| formula | space group | system | measured | functional | computed smallest direct gap [eV] |
|---|---|---|---|---|---|
| Sc2InGaN4 | P3m1 | on the lattice of Sc2InAlN4 | - | B3LYP | 2.847 |
| CH | P-3m1 | - | - | GW (G0W0 from PBE) | 5.727 |
| Sn4S3Se5 | Cm | Cm order with 33% unlike pairs | - | HSEsol | 1.200 |
| SnSi5C6 | P3m1 | at 1.5 GPa | - | r2SCAN | 2.768 |
| Cr3WO12 | Pm, #6 | - | - | HSEsol | 2.539 |
| SrTiO3 (strontium titanate) | P4mm, #99 | - | SrTiO3 (cubic perovskite): smallest direct gap 3.75 eV (Γ-Γ) | HSE06 | 3.763 |
| AlGaO3 | Cm, #8 | +1% [010] uniaxial strain | AlGaO3 (alloy, R-3c): band gap 6.45 eV (film, XPS energy-loss onset) | PBE | 3.023 |
| MgHg3S4 | Pm | - | - | HSEsol | 1.165 |